Computed values

Within GGA-PBE, Au<sub>3</sub>CuSn<sub>4</sub> (C2/m, No. 12) ((001)-plane biaxial strain: -2%) is found to have a lattice constant a of 13.04 Å, a lattice constant b of 4.298 Å, a lattice constant c of 7.648 Å, a density of 10.49 g/cm³, a mean distance to the nearest neighbour of 2.733 Å and a shortest distance from Cu to its first shell of neighbours of 2.619 Å. Within GGA-PBEsol, NaLi<sub>2</sub>CuO<sub>2</sub> (I4mm, No. 107) ((001)-plane biaxial strain: -3%) is found to have a lattice constant a of 3.507 Å, a lattice constant c of 10.86 Å, a density of 3.293 g/cm³, a mean distance to the nearest neighbour of 1.930 Å, a shortest distance from Cu to its first shell of neighbours of 1.785 Å and a longest distance from Cu to its first shell of neighbours of 1.830 Å. Hf2Ta5C7 (I4/mmm) was studied in GGA-PBE, where its lattice constant a equals 3.200 Å, its lattice constant c equals 31.59 Å, its density equals 13.82 g/cm³, its mean distance to the nearest neighbour equals 2.244 Å, its shortest distance from Hf to its first shell of neighbours equals 2.263 Å and its longest distance from Hf to its first shell of neighbours equals 2.289 Å. Experimentally, BaFCl (tetragonal, P4/nmm) at ambient pressure has a density of 4.51 g/cm³ (291 K). Experimentally, BaFCl (E0_1 type, P4/nmm) at ambient pressure has a = 4.39, c = 7.23 Å. Within r²SCAN, matlockite-type BaFCl (4.5 GPa) is found to have a lattice constant a of 4.284 Å, a density of 4.923 g/cm³, a mean distance to the nearest neighbour of 2.766 Å, a shortest distance from Cl to its first shell of neighbours of 3.104 Å, a longest distance from Cl to its first shell of neighbours of 3.274 Å and a change in volume of -7.554 %. In experiments on NaCuSe (P4/nmm), a = 4.1, c = 6.82 Å (diffraction). Within GGA-PBEsol, NaCuSe (P4/nmm, No. 129) is found to have a lattice constant a of 4.021 Å, a lattice constant c of 6.810 Å, a density of 4.992 g/cm³, a mean distance to the nearest neighbour of 2.658 Å, a shortest distance from Se to its first shell of neighbours of 2.509 Å and a longest distance from Se to its first shell of neighbours of 2.509 Å. Within GGA-PBE, GaAl3 (C2/m) (+1.5% biaxial strain in the (001) plane) is found to have a lattice constant a of 9.774 Å, a lattice constant b of 2.980 Å, a lattice constant c of 4.851 Å, a density of 3.615 g/cm³, a mean distance to the nearest neighbour of 2.842 Å and a shortest distance from Al to its first shell of neighbours of 2.837 Å. Measurements on unstrained NaS (α, Na2O2 type, P-62m) find a = 7.629, c = 5.394 Å (X-ray diffraction) and a density of 2.01 g/cm³. Within GGA-PBEsol, α-disodium disulfide (uniaxial [11-20] strain of +3%) is found to have a lattice constant a of 7.585 Å, a lattice constant c of 5.252 Å, a density of 2.055 g/cm³, a mean distance to the nearest neighbour of 2.505 Å, a shortest distance from Na to its first shell of neighbours of 2.834 Å and a longest distance from Na to its first shell of neighbours of 2.954 Å. Within GGA-PBEsol, InB2N2Sb (Cm) (at 3 GPa) is found to have a lattice constant a of 9.396 Å, a lattice constant b of 2.622 Å, a lattice constant c of 7.192 Å, a density of 5.494 g/cm³, a mean distance to the nearest neighbour of 1.717 Å and a shortest distance from Sb to its first shell of neighbours of 2.274 Å.